First-principles data

PBEsol run on D024 TiPd3, Cr-on-Ti substitution (Cr_Ti) (site 1 of 2), on 1 of 12 sublattice sites finished: density of states within about 0.4 eV of the Fermi level = 0.398 states/eV per atom, spin polarisation near the Fermi level = 19.68 %, net spin moment of the cell = 3.314 μB, largest spin moment on one atom = 3.085 μB
MACE-MPA-0 (machine-learned potential) run on SrAs2O6 (P63/mcm) finished: volume = 13.0 Å³/atom
r2SCAN run on BaSrGa4Te8 (C222) finished: electron effective mass = 0.26 m_e
r2SCAN+D3(BJ) run on HfSnS2Se2 (#156), Br-on-Se substitution (Br_Se) (site 2 of 4), on 1 of 16 sublattice sites (remark: doubtful) finished: computed widest gap near the Fermi level = 0.659 eV
HSE06 run on LaZrPd2 (P4/mmm) (remark: doubtful: it includes the strain energy of another functional's geometry) finished: formation energy = -0.79 eV/atom
HSE06 run on Li2O (lithia) (#136), (110) surface, 12.1-Å-thick slab finished: computed band gap = 3.22 eV [measured: bulk Li2O (Fm-3m): band gap = 8.0 eV]
SG4 run on Ta17VN18 (R3m) finished: density of states within about 0.4 eV of the Fermi level = 0.066 states/eV per atom
r2SCAN+SOC run on Ta2Nb2Mn intermetallic (#139), W-on-Ta substitution (W_Ta), on 1 of 10 sublattice sites (remark: doubtful: it includes the strain energy of another functional's geometry) finished: substitution energy = 0.36 eV
HSE06 run on Fe2Pd6Ag, (001) film, about 8 Å thick (on the ordered crystal's own axes), with Ni for the outermost Fe finished: magnetic moment = 0.45 μB/atom
HSE06 run on rock-salt potassium bromide (#225) finished: computed widest gap near the Fermi level = 5.613 eV, computed gap between filled and empty levels = 5.613 eV [measured: band gap = 7.5 eV (NaCl structure, approximate value)]
MACE-MPA-0 (machine-learned potential) run on magnesium platinum silver oxide (Mg2PtAg3O6) (#12) finished: shear modulus (Hill average) = 34.10 GPa, Young's modulus (Hill average) = 91.17 GPa, Poisson's ratio (Hill average) = 0.337, longitudinal speed of sound in a polycrystal = 4.434 km/s, transverse speed of sound in a polycrystal = 2.199 km/s, elastic Debye temperature = 312.4 K
vdW-DF2 run on Zr2Ir3PtSi4 (P-4m2), neutral Ir vacancy (5-fold site), 40-atom cell finished: density of states within about 0.4 eV of the Fermi level = 0.409 states/eV per atom
PET-MAD-S 1.6 (machine-learned potential) run on PtPd5 (C2/m), (010) surface, 12.4 Å film finished: surface energy = 1.81 J/m2
r2SCAN+D3(BJ) run on Nb2O5 (niobia) (#2), Ru-on-Nb substitution (Ru_Nb), on 1 of 8 sublattice sites (remark: doubtful: it includes the strain energy of another functional's geometry) finished: substitution energy = 7.31 eV
HSE06 run on Ti2InN MAX phase, Be-on-In substitution (Be_In), on 1 of 8 sublattice sites finished: substitution energy = 0.78 eV
r2SCAN run on scandium manganese phosphide (ScMn4P2) (#136) finished: formation energy = -0.52 eV/atom
SevenNet-0+D3(BJ) (machine-learned potential) run on BaSnO3 (barium tin oxide) (#62) finished: formation energy = -2.23 eV/atom
optB88-vdW run on AgCu4Zn5 intermetallic (#123), (110) surface, 8.1-Å-thick slab finished: work function = 4.42 eV
HSE06 run on magnesium mercury zinc telluride (MgHg2Zn3Te6) (#156) finished: computed widest gap near the Fermi level = 1.133 eV, computed gap between filled and empty levels = 1.133 eV
DD-RSH-CAM run on RbSO2H (#12), neutral missing Rb atom (v_Rb) (10-fold site), 40-atom supercell finished: computed widest gap near the Fermi level = 4.201 eV, computed gap between filled and empty levels = 0.000 eV, net spin moment of the cell = 1 μB, largest spin moment on one atom = 0.424 μB
N12-SX run on Sr2TeH2 (#139), Se-on-Te substitution (Se_Te), on 1 of 9 sublattice sites finished: computed widest gap near the Fermi level = 2.337 eV, computed gap between filled and empty levels = 2.337 eV
r2SCAN run on α-cesium antimony chloride (#164), Cd-on-Sb substitution (Cd_Sb), doped with 25% cadmium finished: lattice constant a = 7.527 Å, lattice constant c = 9.278 Å, mean distance from the doped site to its 6 nearest neighbours = 2.671 Å, change in volume per atom = -3.027 %
r2SCAN+rVV10 run on FeCo4Ni4 intermetallic (#139), (001) surface, 6.9-Å-thick slab finished: work function = 4.72 eV
BLYP run on GeSi6C (R3m), (11-20) surface, 7.4 Å film finished: density of states within about 0.2 eV of the Fermi level = 0.208 states/eV per atom